Computed values

With r2SCAN meta-GGA, we obtain for SrPt3B in P4mm (on the lattice of CaPt3B) a density of states within about 0.2 eV of the Fermi energy of 0.324 states/eV per atom, a VRH shear modulus G of 60.06 GPa, an isotropic Young's modulus in the Voigt–Reuss–Hill (VRH) scheme of 163.9 GPa, a stiffness matrix element C11 of 270.2 GPa, a stiffness matrix element C12 of 177.9 GPa and a stiffness matrix element C13 of 162.4 GPa. With r2SCAN meta-GGA, we obtain for monoclinic Cu$_{4}$Sn$_{2}$Te$_{5}$S in Cm, #8 a density ρ of 6.094 g/cm3, a mean NN distance of 2.535 angstrom, an a of 21.72 angstrom, a b-axis lattice constant of 4.069 angstrom, a c-axis length of 7.390 angstrom and a conventional-cell β of 104.2 deg. Calculations on hexagonal BaPb$_{5}$ in P6/mmm, #191 (on the lattice of BaSn5) with HSE06 hybrid DFT yield a calculated energy band gap of 0.00 eV. Calculations on monoclinic Sc$_{2}$BiSbSe$_{6}$ in Cm, #8 with rVV10 yield a calculated energy band gap of 0.83 eV. Calculations on trigonal Pt$_{5}$SSe$_{4}$Te$_{5}$ in P3m1, #156 with DFT-LDA (remark: doubtful: it includes the strain energy of another functional's geometry) yield a formation energy per atom of -0.29 eV atom⁻¹. Calculations on HfV2SnS8 in P2/m with BEEF-vdW (remark: doubtful: it relaxed to a cell whose proportions differ from the given one's by over 8%) yield a calculated energy band gap of 0.00 eV. Calculations on MgCoCuZn in Pmmm with r2SCAN meta-GGA (remark: doubtful: a missing or small moment may come from starting with too little spin, or none) yield a formation energy per atom of 0.07 eV atom⁻¹. Calculations on monoclinic In$_{3}$PAsSb in Pm, #6 with r2SCAN meta-GGA yield an a of 7.595 angstrom, a b-axis lattice constant of 4.371 angstrom, a c-axis length of 10.72 angstrom, a density ρ of 5.338 g/cm3, a mean NN distance of 2.629 angstrom and a conventional-cell β of 90.06 deg. Calculations on La2PdZnSb2O2 in P-4m2 with BLYP yield a calculated energy band gap of 0.00 eV. With HSE06 hybrid DFT, we obtain for Si2N2O in Cmc21 a calculated energy band gap of 6.56 eV. With DFT (PBEsol), we obtain for Co5Ni2Si2Ge2 in P3m1 (+2% uniaxial strain along [11-20]) a density of states within about 0.4 eV of the Fermi energy of 0.931 states/eV per atom, an electron spin polarization in an energy window around E$_{F}$ of -5.71 %, a maximum spin magnetic moment on a single atom of 0.184 Bohr magnetons, a strain energy of 2.585 meV/atom and a uniaxial normal stress (compression negative) of 3.787 GPa. With PBEsol+DMFT, we obtain for orthorhombic MnFe$_{8}$Ni$_{3}$ in Pmmm, #47 (at 2.5 GPa) a largest long-lived d-shell local moment in the paramagnetic state of 3.271 Bohr magnetons and a maximum short-time (τ = 0) d-shell moment of 3.499 Bohr magnetons. With PBE+U, we obtain for rhombohedral Cs$_{2}$CuCo$_{3}$F$_{12}$ in R-3m, #166 a magnetic moment of 0.67 μB/atom. With LC-ωPBE, we obtain for orthorhombic antiperovskite Ca$_{3}$SiO in Pnma, #62 a calculated lowest direct band-gap energy E$_{dir}$ of 4.652 eV. Experiment gives it a band gap of 0.87 eV (powder, diffuse reflectance). Calculations on trigonal Ti$_{2}$NiF$_{9}$ in P-3m1, #164 with WC (remark: doubtful: it includes the strain energy of another functional's geometry) yield a formation energy per atom of -2.93 eV atom⁻¹. With DFT (PBEsol), we obtain for cubic TbPtSb in F-43m, #216 a density of states within about 0.2 eV of the Fermi energy of 2.678 states/eV per atom, a mean Fermi speed of 0.346 10⁵ m/s, an electron spin polarization in an energy window around E$_{F}$ of -97.93 % and a maximum spin magnetic moment on a single atom of 5.808 Bohr magnetons. With r2SCAN+D3(BJ), we obtain for hexagonal TaWS$_{4}$ in P-6m2, #187 a formation energy per atom of -1.10 eV atom⁻¹. Calculations on orthorhombic NbMo$_{3}$ in Immm, #71 with HSE06 hybrid DFT yield a formation energy per atom of -0.10 eV atom⁻¹. With optB88-vdW, we obtain for cubic Cs$_{2}$LiRhF$_{6}$ in Fm-3m, #225 (remark: doubtful) a hole effective mass (harmonic mean over directions) of 8.751 mₑ. With r2SCAN+D4, we obtain for tetragonal Cu$_{2}$Bi$_{2}$O$_{2}$SSe in P4mm, #99 a hole effective mass (harmonic mean over directions) of 0.650 mₑ. Calculations on orthorhombic TaWAs$_{2}$ in Imm2, #44 with AM05 yield a density of states within about 0.2 eV of the Fermi energy of 0.434 states/eV per atom. Calculations on MgHg3S4 in R3m (+2.4% biaxial strain in the (0001) plane) with DFT (PBEsol) yield a strain energy of 8.624 meV/atom and an average of the two in-plane principal stresses (tension taken as positive) of 2.327 GPa. Calculations on triclinic BaSbH in P1, #1 (+3% biaxial strain in the (010) plane) with SevenNet-0 (machine-learned potential) yield a strain energy of 5.781 meV/atom and an average of the two in-plane principal stresses (tension taken as positive) of 1.021 GPa. Calculations on body-centered cubic tin with SCAN yield a density of states within about 0.2 eV of the Fermi energy of 0.543 states/eV per atom and a mean Fermi speed of 15.61 10⁵ m/s.